Computed values

When Cr2LaO8Tl (P4/nnc) is calculated with r²SCAN, the Tl 6s electron count per atom (filled states) is 1.9, the band center ε_6s − E_VBM of occupied Tl states is -2.41 eV, the Tl 6p electron count per atom (filled states) is 0.4, the band center ε_6p − E_VBM of occupied Tl states is -2.50 eV, the La 5d electron count per atom (filled states) is 1.0 and the band center ε_5d − E_VBM of occupied La states is -3.02 eV.
When C16H15ClN2O6 (P-1) is calculated with r²SCAN+rVV10, the mean atomic volume is 9.5 A^3/atom.
We ran r²SCAN+rVV10 on C12H14N4NiO6 (P-1) and found that its mean atomic volume is 9.1 A^3/atom. In experiments on C12H14N4NiO6 (P-1), the volume is 9.86 Å³/atom (298 K, diffraction).
When GeMgZn4 (F-43m) is calculated with r²SCAN, the density of states at the Fermi level is 0.42 per eV per atom.
When PPtSb (P2_13) is calculated with r²SCAN, the Pugh's ratio B/G is 1.56, the longitudinal sound velocity is 5.20 km s⁻¹, the shear wave velocity is 3.06 km s⁻¹, the Debye sound velocity vD is 3.39 km s⁻¹, the Debye temperature θD is 377 K and the amorphous limit of the lattice thermal conductivity is 0.88 W/m-K.
When HfInNiS3 (P-1) is calculated with r²SCAN, the magnetization is 0.094 T and the P(EF) is -93 %.
We ran r²SCAN on Ni5P2Pd (Immm) and found that its density of states at the Fermi level is 0.54 per eV per atom.
When Ba6P3Br2Cl (P-3m1) is calculated with r²SCAN+rVV10, the Cl 3p electron count per atom (filled states) is 5.8 and the band center ε_3p − E_VBM of occupied Cl states is -4.57 eV.
We ran r²SCAN on C6Cs2KMnN6 (P2_1/c) and found that its b-axis electron effective mass is 34 m_0, its electron mass 9° off the c-axis is 36 m_0 and its electron eff. mass (9° off the (100) normal) is 44 m_0.
When Cl4EuLa3O4 (Pmm2) is calculated with HSE06, the theoretical smallest direct gap is 2.73 eV.
We ran r²SCAN on Co2Pt (C2/m) and found that its Pt atomic magnetic moment μ(Pt) is 0.36 Bohr magnetons.
We ran r²SCAN on La2O4SiTe (Pbcm) and found that its E(VB) − E(VB−1) is 0.00 eV.